Task: estimate the PET-OMat-S (machine-learned potential) result for the (11-20) surface of Co2AgCu (space group R-3m) (3.9 Å film).
Answer: γ_surf 1.50 J m-2

Task: estimate the r²SCAN result for the (112̄0) facet of OsFrF₆ (space group R3̄) (slab thickness = 4.0 Å).
Answer: largest local magnetic moment (spin contribution) 1.670 μB

Q: What does r²SCAN+D3(BJ) give for IrGe (space group Pnma)?
A: The average volume per atom is 15.4 Å^3/atom.
As measured, it has a volume of 15.37 Å³/atom (diffraction).

Task: estimate the r²SCAN+SOC result for V_Ti⁰ (site 1 of 2) in Ti₄GeC₂P (space group P6̄m2) (32 atoms per supercell, pure elements as reference) (remark: doubtful: it includes the strain energy of another functional's geometry).
Answer: E_form 5.65 eV

Task: estimate the HSE result for Ru_Ti in L12 Pt₃Ti (space group Pm3̄m) (on 1 of 8 sublattice sites).
Answer: degree of spin polarisation around EF -20.95 %, net spin magnetic moment per cell 4.878 μB and largest local magnetic moment (spin contribution) 2.984 μB

Q: What does EAM (force field) give for the (100) facet of Co₃Ta (space group I4/mmm) (slab thickness = 3.6 Å)?
A: The γ_surf is 2.26 J m-2.

Task: estimate the r²SCAN result for ordered KAl₀.₅Ga₀.₅Se₂ (space group C2).
Answer: bulk modulus K 17 GPa

Task: estimate the GGA-PBEsol result for SrTeO₄ (strontium tellurate) (space group C2/c).
Answer: minimum nearest-neighbour distance 1.851 Å

Task: estimate the HSE result for Mn_Al in monoclinic aluminium niobate (on 1 of 6 sublattice sites).
Answer: lattice parameter along the a axis 12.26 Å, lattice constant b 3.764 Å, cell parameter along the c axis 6.469 Å, doped-site bond distance d_avg, averaged over the 6 nearest neighbours 1.992 Å and ΔV/V (per-atom volumes) 1.358 %

Task: estimate the SevenNet-l3i5 (machine-learned potential) result for Ru5PtAg4Cu4 (space group P-1).
Answer: shear modulus (VRH average) 38.64 GPa, isotropic Young's modulus in the Voigt–Reuss–Hill (VRH) scheme 106.7 GPa, highest zone-center phonon frequency of the computed cell 218.9 cm^-1, Pt₃Ag₂Cu₂–Ru₃Ag₂Cu₂ mixing energy (C2/m endmembers as reference) 8.141 meV atom⁻¹, ν (Hill average) 0.381 and polycrystalline longitudinal sound velocity 4.266 km/s

Task: estimate the GGA-PBEsol result for WNb₂ZrN₄ (space group P3m1).
Answer: heat of formation -1.15 eV atom⁻¹

Q: What does r²SCAN+D3(BJ)+SOC give for the (100) facet of ordered Cd₀.₂Hg₀.₈S₀.₄Se₀.₆ (space group Imm2) (slab thickness = 8.5 Å) (remark: doubtful: it includes the strain energy of another functional's geometry)?
A: The γ_surf is 0.34 J m-2.